According to PBEsol, MgCdGe2O6 (R3) has a crystal density of 5.944 g/cc, an average nearest-neighbor distance of 1.933 Å, an a-axis lattice constant of 5.061 Å, a lattice parameter c of 14.28 Å, an average distance from Cd to its 6 nearest neighbors of 2.309 Å and an average distance from Mg to its 6 nearest neighbors of 2.134 Å.
In the lab, unstrained CaS (Fm-3m) shows a volume of 23.03 Å³/atom (diffraction). At the LDA level, NaCl-type calcium sulfide (-0.8% (111) biaxial strain) shows a cell volume per atom of 21.3 Å3/atom.
Experiment gives BaCu2S2 (I4/mmm) a thermal conductivity of 0.86 W/(m K) (polycrystal, 295 K, laser flash). According to PBEsol, BaCu2S2 (I4/mmm) has a softest optical mode frequency at q = 0 (negative if unstable) of 76.68 cm⁻¹, an orientation-averaged phonon thermal conductivity at 300 K of 1.846 W/mK, a κ_ph(300 K) perpendicular to the c axis of 1.980 W/mK, a κ_L,c(300 K) of 1.576 W/mK and an average lattice thermal conductivity of the isotopically pure crystal at 300 K of 1.853 W/mK.
Experimentally, unstrained GaAs (F-43m) has a bulk modulus of 74.66 GPa (298 K, isothermal). At the PBEsol level, gallium arsenide ([110] axis strained uniaxially by -2.4%) shows a compression modulus of 74 GPa.
Measurements on ZnS (P63mc) find a band gap of 3.87 eV. According to PBE0@PBE, wurtzite ZnS (P63mc) has a calculated bandgap of 4.22 eV.
At the SCAN level, GeSiC2 (R3m) (+0.8% biaxial strain in the (0001) plane) shows an average electron effective mass of 0.31 m_e.
Experiment gives HfN (Fm-3m) a plasma energy of 7.3 eV (film, 295 K, Drude-Lorentz fit to published optical spectra) and a plasma energy of 8.09 eV (film, 295 K, Drude-Lorentz fit to published optical spectra). According to optB86b-vdW, rock-salt hafnium nitride (Fm-3m) ([001] axis strained uniaxially by +3%) has a density of electronic states g(E) within roughly 0.2 eV on either side of the Fermi level of 0.315 states/eV per atom, a Fermi-surface average of v_F of 10.42 10⁵ m/s, a Drude plasma energy ħω_p averaged over directions of 9.066 eV, an ab-plane unscreened plasma frequency of 9.185 eV, a c-axis unscreened plasma energy of 8.824 eV and a product of resistivity and electron mean free path, averaged over directions of 6.677 10⁻¹⁶ Ω m².
As measured, Ta (Im-3m) at ambient pressure has a volume of 18.01 Å³/atom (diffraction). According to r2SCAN, alpha-tantalum (under 16 GPa) has a cell volume per atom of 16.9 Å3/atom.